{"compound": "Hf2NbRh6Zn3", "space_group": "Immm, orthorhombic", "method": "HSE06", "average volume per atom [Å3/atom]": 15}
{"compound": "IrCoAl2", "space_group": "Fm-3m", "method": "HSE06", "average volume per atom [Å3/atom]": 12}
{"compound": "B4VZr2", "space_group": "Immm, orthorhombic", "system": "-2.4% biaxial strain in the (001) plane", "method": "r²SCAN", "average volume per atom [Å3/atom]": 11}
{"compound": "V2MoO8", "space_group": "Cmm2", "system": "-1.5% uniaxial strain along [010]", "method": "PBEsol", "average volume per atom [Å3/atom]": 13, "expt.": "unstrained V2MoO8 (Cmm2): volume = 13.18 Å³/atom (diffraction)"}
{"compound": "MoNbSSe3", "space_group": "P3m1, trigonal", "method": "HSE06+D3(BJ)", "average volume per atom [Å3/atom]": 19}
{"compound": "BIn3P3Sb", "space_group": "Amm2, orthorhombic", "method": "PET-OMat-S (machine-learned potential)", "average volume per atom [Å3/atom]": 24}
{"compound": "C2SiTi2V", "space_group": "P-6m2, hexagonal", "method": "MS-B86bl", "average volume per atom [Å3/atom]": 12}
{"compound": "Ga2MnNi3", "space_group": "P-3m1, trigonal", "system": "-1.5% biaxial strain in the (0001) plane", "method": "HSEsol", "average volume per atom [Å3/atom]": 12}